Computed values

hexagonal SrLiP (P63/mmc, hexagonal) was studied in LDA, where its cell volume per atom equals 20.9 Å3/atom.
Within PET-OMat-S+D3(BJ) (machine-learned potential), orthorhombic ordered Cd0.75Mg0.25S0.5Te0.5 (Pmm2, orthorhombic) (biaxial ε_∥ = +1.6%, (100) plane) is found to have a cell volume per atom of 29.4 Å3/atom.
Within PBEsol, PbZrO3 (Pbam) is found to have a cell volume per atom of 14.1 Å3/atom. Experiment gives it a volume of 14.25 Å³/atom (300 K, diffraction).
Mg3AuIn2 (P4/mmm) was studied in r²SCAN, where its cell volume per atom equals 20.9 Å3/atom.
scheelite-type PbWO4 (I41/a) (-0.5% uniaxial strain along [001]) was studied in r²SCAN, where its cell volume per atom equals 15.1 Å3/atom. Experimentally, unstrained PbWO4 (I41/a) has a volume of 14.99 Å³/atom (290 K, diffraction).
NaGaBi (C2/m) was studied in r²SCAN, where its cell volume per atom equals 29.0 Å3/atom.
hexagonal HfClI3 (P63mc, hexagonal) was studied in rev-vdW-DF2, where its cell volume per atom equals 43.5 Å3/atom.
orthorhombic ordered Rb2K4Sb0.5As0.5Bi (Imm2, orthorhombic) was studied in PBEsol, where its cell volume per atom equals 44.1 Å3/atom.
Within PBEsol, full-Heusler DyPd2Pb is found to have a cell volume per atom of 19.5 Å3/atom.
Within rVV10, TiAs4 (Cmmm) is found to have a cell volume per atom of 21.0 Å3/atom.
Within PET-MAD-S 1.6 (machine-learned potential), rhombohedral In3GaNAs3 (R3m, rhombohedral) (at a pressure of 8 GPa) is found to have a cell volume per atom of 21.7 Å3/atom.
Within HSE06+D3, orthorhombic C2F3N (Cmc21, orthorhombic) (at a pressure of 3 GPa) is found to have a cell volume per atom of 12.1 Å3/atom.
Within MS-PBEl, tetragonal Zr3HfCN3 (P4/mmm, tetragonal) is found to have a cell volume per atom of 12.2 Å3/atom.
tetragonal Cu2MnGeS4 (I-42m, tetragonal) (biaxial ε_∥ = +1%, (001) plane) was studied in SevenNet-0 (machine-learned potential), where its cell volume per atom equals 19.4 Å3/atom.
Within LDA, trigonal Zn2In2S2Se3 (P-3m1, trigonal) is found to have a cell volume per atom of 22.0 Å3/atom.
Within PET-OMat-S (machine-learned potential), orthorhombic MnFe (Cmme, orthorhombic) is found to have a cell volume per atom of 11.3 Å3/atom.
trigonal LiTaO2 (P3m1, trigonal) (P3m1 chemical order, 25% hetero-pairs) was studied in r²SCAN, where its cell volume per atom equals 9.6 Å3/atom.
orthorhombic PdSe2 (Pnnm, orthorhombic) was studied in PBEsol, where its cell volume per atom equals 20.1 Å3/atom. As measured, PdSe2 (Pbca) has a volume of 21.20 Å³/atom (diffraction).
Within r²SCAN, tetragonal Ba2Zn2AsSbF2 (P4mm, tetragonal) is found to have a cell volume per atom of 23.0 Å3/atom.
Within PBEsol, monoclinic In3PAsSb (Pm, monoclinic) is found to have a cell volume per atom of 29.2 Å3/atom.
Within PBEsol, orthorhombic H4Hg2N2BrCl (Pmm2, orthorhombic) (biaxial ε_∥ = -1.2%, (001) plane) is found to have a cell volume per atom of 15.4 Å3/atom.
Within OFR2, cubic YRuZn4 (F-43m, cubic) is found to have a cell volume per atom of 15.1 Å3/atom.
Within PBEsol, monoclinic ordered InGaS0.5Te2.5 (Cm, monoclinic) is found to have a cell volume per atom of 31.2 Å3/atom.
Within r²SCAN, tetragonal Fe2PtNiN (P4/mmm, tetragonal) (at a pressure of 10 GPa) is found to have a cell volume per atom of 10.8 Å3/atom.
Within PBE, κ-Zr9Mo4Fe is found to have a cell volume per atom of 20.1 Å3/atom.
tetragonal CrB (I41/amd) (at 10 GPa) was studied in PBEsol, where its cell volume per atom equals 7.9 Å3/atom. When CrB (Cmcm) at ambient pressure is measured, the volume is 8.50 Å³/atom (diffraction).
Within PBEsol, MnFe5Ni2 (P42/mmc) is found to have a cell volume per atom of 10.9 Å3/atom.
orthorhombic Fe4Ni3Pt2 (Imm2, orthorhombic) was studied in PBEsol, where its cell volume per atom equals 12.0 Å3/atom.
Within r²SCAN, tetragonal SrLaCu2Sn12 (I4/mmm, tetragonal) is found to have a cell volume per atom of 27.8 Å3/atom.
trigonal Hf2PtS6 (P-3m1, trigonal) was studied in vdW-DF3-opt1, where its cell volume per atom equals 20.6 Å3/atom.
Within PBEsol, rhombohedral RuZrNbN2 (R3m, rhombohedral) (uniaxial strain ∥ [0001]: -1%) is found to have a cell volume per atom of 12.1 Å3/atom.
Within r²SCAN, orthorhombic ZrCoNiZn (F222, orthorhombic) (biaxial ε_∥ = +3%, (110) plane) is found to have a cell volume per atom of 14.1 Å3/atom.